First-principles data

At the PBEsol level, Al₄GeO₈ in C2/m shows an effective mass of electrons of 0.41 mₑ.
According to PBEsol, the (100) surface of CoNi₂Si₆ in I4/mmm (5.7 Å thick film) has a vacuum work function of 5.00 eV.
According to PBE, the (110) surface of TiPd₂Zn in P4/mmm (6.8 Å thick film) has a vacuum work function of 4.10 eV.
According to LDA, Ti5Ge3 in P63/mcm has a DOS near E_F (about ±0.4 eV) of 0.695 states/eV per atom.
At the SCAN level, Al₃Ga₃P₂As₃Sb in Cm (remark: doubtful: it includes the strain energy of another functional's geometry) shows a ΔH_f of -0.44 eV per atom.
According to revPBE, the (110) surface of CoFe in Pm-3m (7.8 Å thick film) has a magnetization M of 2.20 μ_B/atom.
According to PBEsol, a neutral N vacancy defect (v(N)) (next to 3 Al and 3 Ga) in GaAl₂N₃ in P-3m1 (24 atoms per supercell, pure elements as reference) has a formation enthalpy of 4.22 eV.
At the BLYP+D3 level, a Sb dopant on a Mg site (Sb(Mg)) in chalcopyrite MgSiN₂ (site fraction 1/10) shows a calculated largest spacing between adjacent energy levels near the Fermi level of 1.542 eV and a calculated HOMO-LUMO energy gap ΔE_HL of 0.000 eV. In the lab, undoped MgSiN2 (Pna21) shows a band gap of 5.6 eV (X-ray emission and absorption).
According to r²SCAN, the neutral O self-interstitial (Oᵢ) in SrAu₂O₄ in I4₁/a (28 atoms per supercell, pure elements as reference) (remark: doubtful: it includes the strain energy of another functional's geometry) has a formation enthalpy of 1.73 eV.
According to PBE, an O dopant on a C site (O(C)) in Ta₃AlC₂ MAX phase (site fraction 1/16) has a DOS near E_F (about ±0.4 eV) of 0.239 states/eV per atom.
According to PBE+D3(BJ), a 2D slab of ordered WSe₁.₅S₀.₅ in Cm (2 monolayers) (remark: doubtful) has an ionization potential (IP) of 4.68 eV.
At the PBEsol level, Rb₂Cu₂Ti₂P₃N in Fmm2 shows a ΔH_f of -0.64 eV per atom.
At the r²SCAN level, a Sn dopant on a Ge site (Sn(Ge)) in Ti₃VSi₂Ge₂ in Pmmm (site fraction 1/8) shows a DOS near E_F (about ±0.4 eV) of 0.602 states/eV per atom.
At the r²SCAN level, the (110) surface of rock-salt MgO (22.3 Å thick film) shows an ionization potential (IP) of 4.83 eV. Experiment gives MgO (Fm-3m) an ionisation energy of 6.7 eV (MIES).
According to HSE06@PBE, a 2D slab of ordered GeS₀.₅Se₀.₅ in Pmc2₁ (2 monolayers) has a calculated direct band gap of 1.838 eV. In the lab, bulk GeS0.5Se0.5 (alloy, Pnma) shows a smallest direct gap of 1.38 eV (polarised absorption and photoreflectance).
At the HSE06 level, the (100) surface of Al3As2Sb in Imm2 (8.3 Å film) (remark: doubtful: the k-points may have missed a band edge, or a crossing of bands) shows an electron affinity χ of 3.96 eV.
At the PBE+D3(BJ) level, CuAu-ordered GaAs₀.₅P₀.₅ shows a calculated E_g of 1.00 eV. In the lab, GaAs0.5P0.5 (alloy, F-43m) shows a band gap of 2.05 eV.
According to r²SCAN, a S dopant on a Cl site (S(Cl)) in a sheet of YCl (with 12.5% sulfur) (remark: doubtful) has a vacuum work function of 4.05 eV.
At the PW91 level, MoNi₃ in Pmmn shows a DOS near E_F (about ±0.2 eV) of 0.750 states/eV per atom.
According to PBEsol, delafossite LaCuO2 in R-3m has a mean atomic volume of 17.7 A^3/atom. As measured, LaCuO2 (R-3m) has a volume of 18.10 Å³/atom (diffraction).
At the PBE level, In5GaAl2N8 in Pm shows an average distance between Ga and its 4 nearest neighbours of 2.000 Å and an average distance between In and its 4 nearest neighbours of 2.168 Å.
According to r²SCAN, a neutral In vacancy defect (v(In)) in Zr₂InC MAX phase in P6₃/mmc (32 atoms per supercell, pure elements as reference) (remark: doubtful: it includes the strain energy of another functional's geometry) has a formation enthalpy of 2.73 eV.
According to r²SCAN, the (100) surface of B-phase VO₂ (5.7 Å thick film) has a highest spin moment of any atom of 0.778 Bohr magnetons.
At the EAM (force field) level, the (111) surface of L12 Ni3Fe in Pm-3m (6.0 Å film) shows a surface energy σ of 1.74 J m⁻².